Simulation summary

compound; space group; system; method; computed bandgap energy [eV]; measured
ilmenite-type zinc metagermanate; #148; -1.2% biaxial strain in the (0001) plane; DFT-PBEsol; 2.5; -
BaWSe4; #141; +1% biaxial strain in the (001) plane; AM05; 1.1; -
Ti2Ta3VC4; C2; -; DFT-HSE06; 0.0; -
CaAl2As2; #166; -; DFT-HSE06; 0.8; -
Rh2B3; #194; -; DFT-PBEsol; 0.0; -
Sc2AlN3; P-3m1; -; HSEsol; 1.3; -
MgAg5; #216; -; DFT-HSE06; 0.0; -
Cd4SnSe5; I4/mmm; +2% uniaxial strain along [110]; rev-vdW-DF2; 0.0; -
Hf4CN3; #65; on the lattice of Ti4CN3; DFT-HSE06; 0.0; -
ScRu2GeP; I4mm; on the lattice of LaRu2GeP; DFT-HSE06; 0.0; -
Ti4CN2O; #10; -; revTPSS; 0.0; -
ordered HgSn0.5Si0.5As2; #82; +1% biaxial strain in the (001) plane; DFT-PBEsol; 0.0; -
ordered Mg0.5Zn0.5Ga2O4; #216; -; DD-r2SCANH; 5.9; Mg0.5Zn0.5Ga2O4 (alloy, spinel, Fd-3m): optical gap 4.75 eV (single crystal, pseudo-direct, optical absorption)
ordered BaMg0.5Cd0.5ZnSe3; #12; +0.8% biaxial strain in the (010) plane; DFT-r2SCAN; 2.5; -
CsRb2InBr2Cl2; #10; -; DFT (LDA); 3.2; -
WC-type molybdenum mononitride; -; +1.2% shear strain between [11-20] and [0001]; DFT-HSE06; 0.0; unstrained MoN (hexagonal, ordered, P63mc): band gap 0 eV (a metal, no gap)
ordered LaCuAl2.5Ga0.5; #38; -; optB88-vdW; 0.0; -
BaPbTe2; R-3m; on the lattice of BaCaTe2; B3PW91; 2.6; -
VAsO5; P4/nmm; on the lattice of VPO5; GW (G0W0 from HSE06); 4.4; -
Y2O2Te; I4/mmm; +0.8% biaxial strain in the (110) plane; DFT-HSE06; 1.7; -
Te4AsP3Se2; #8; -; HSE06+D3(BJ); 0.5; -
dimagnesium titanate; #164; +3% shear strain between [1-100] and [0001]; RS-DDH; 7.2; -
KRb3Zn2Se4; Cm; -; DFT-HSE06; 3.0; -
ordered Mg0.5Zn0.5O; #123; 1 + 1 superlattice; TASK; 3.3; Mg0.5Zn0.5O (alloy, P63mc): band gap 4.5 eV (film)